## tetragonal Ga<sub>2</sub>IrLi (I4/mmm, No. 139), biaxially strained by +1.5% in the (001) plane
DFT-PBEsol results
lattice constant a: 4.330 Å
lattice constant c: 5.894 Å

## monoclinic Al<sub>5</sub>GaN<sub>6</sub> (Cm, No. 8), N-site O (site 2 of 6), on 1 of 18 sublattice sites
DFT-PBE results
substitution energy: 0.02 eV

## orthorhombic germanium monosulfide, ultrathin sheet, layer count 2
GLLB-SC results
calculated smallest direct gap: 2.547 eV
measured: bulk GeS (Pnma): smallest direct gap 1.6 eV (single crystal, room-temperature absorption)

## sphalerite zinc telluride(110) slab, film 17.3 angstroms in thickness
PET-OMAD-S (machine-learned potential) results
surface energy: 0.32 J/m²
measured: surface energy 0.56 J/m² ((110) face, fracture energy, fracture experiments)

## tetragonal Ti<sub>2</sub>Zr<sub>2</sub>HfN<sub>5</sub> (I4/mmm, No. 139)
DFT-PBE results
density of states within about 0.2 eV of the Fermi level: 0.413 states/eV per atom

## rhombohedral GaInS<sub>2</sub> (R3m, No. 160), Ga-site Si, on 1 of 7 sublattice sites
PET-OMAD-S+D3(BJ) (machine-learned potential) results
substitution energy: 1.06 eV

## fct iron platinum(101) slab, film 6.5 angstroms in thickness
MACE-MPA-0 (machine-learned potential) results
surface energy: 1.70 J/m²

## rhombohedral GaBAs<sub>2</sub> (R3m, No. 160), Ga-site Al, on 1 of 7 sublattice sites
DFT-PBEsol results
substitution energy: -0.10 eV

## monoclinic K<sub>6</sub>Cl<sub>5</sub>Br (P2/m, No. 10)
DFT-PBE results
remark: without LO-TO splitting
top optical phonon: 175 cm⁻¹

## tetragonal NiCo<sub>3</sub>Si<sub>8</sub> (I4/mmm, No. 139)
DFT-r2SCAN results
density of states within about 0.4 eV of the Fermi level: 0.251 states/eV per atom

## trigonal Sn<sub>2</sub>NbS<sub>4</sub>Se<sub>2</sub> (P3m1, No. 156), Se-site As (next to 3 Sn), on 1 of 8 sublattice sites
PBE+D3(BJ) results
lattice constant a: 3.592 Å
lattice constant c: 17.67 Å
mean distance from the doped site to its 3 nearest neighbours: 2.696 Å
change in volume per atom: -0.316 %

## hexagonal NbTiCN (P-6m2, No. 187), neutral N vacancy defect (next to 1 Nb and 4 Ti), periodic cell with 36 atoms
AM05 results
density of states within about 0.4 eV of the Fermi level: 0.480 states/eV per atom

## V2TaAsS6 (Cm), sheet, 2 layers
rev-vdW-DF2 results
remark: doubtful
work function: 3.72 eV

## rhombohedral Ga<sub>2</sub>BiYO<sub>6</sub> (R3, No. 146)
DFT-PBE results
lattice constant a: 5.520 Å
lattice constant c: 13.79 Å

## trigonal Hg<sub>2</sub>SSe(11-20) slab (P3m1, No. 156), film 4.3 angstroms in thickness
DFT-PBE results
ionization potential: 5.62 eV

## orthorhombic GaAl<sub>2</sub>As<sub>3</sub> (Cmc2<sub>1</sub>, No. 36)
DFT-PBE results
bulk modulus: 65 GPa

## Nb2C (P-3m1), (11-20) surface, 6.3 Å film
PET-OMAD-S (machine-learned potential) results
surface energy: 3.09 J/m²

## rhombohedral NbTaLiKO<sub>6</sub> (R3, No. 146)
DFT-PBE results
remark: doubtful: the cell and its end members may not have kept one structure
energy of mixing from KLiNb2O6 and KLiTa2O6 in the R3 structure: 5.553 meV/atom

## orthorhombic WHf<sub>3</sub>O<sub>8</sub>(100) slab (Cmmm, No. 65), film 6.8 angstroms in thickness
DFT-PBE results
work function: 4.27 eV

## orthorhombic strontium hafnate(100) slab (Pnma, No. 62), film 11.6 angstroms in thickness
r2SCAN+D3(BJ)-ATM results
electron affinity: 1.83 eV

## tetragonal niobium nitride(110) slab (I4<sub>1</sub>md, No. 109), film 6.1 angstroms in thickness
DFT-r2SCAN results
surface energy: 2.97 J/m²

## orthorhombic NbTa<sub>2</sub>N<sub>3</sub> (Amm2, No. 38), N-site O (next to 2 Nb and 4 Ta), on 1 of 15 sublattice sites
DFT-r2SCAN results
substitution energy: -0.72 eV

## rhombohedral AlGaO<sub>3</sub>(10-11) slab (R-3, No. 148), film 8.1 angstroms in thickness
PBE0@PBE results
calculated band gap: 5.35 eV
measured: AlGaO3 (alloy, R-3c): band gap 6.45 eV (film, XPS energy-loss onset)

## tetragonal Sr<sub>5</sub>Si<sub>3</sub> (I4/mcm, No. 140), neutral Si vacancy defect (8-fold site), 32-atom host supercell, Si-rich regime
PET-MAD-S 1.6 (machine-learned potential) results
defect formation energy: 1.71 eV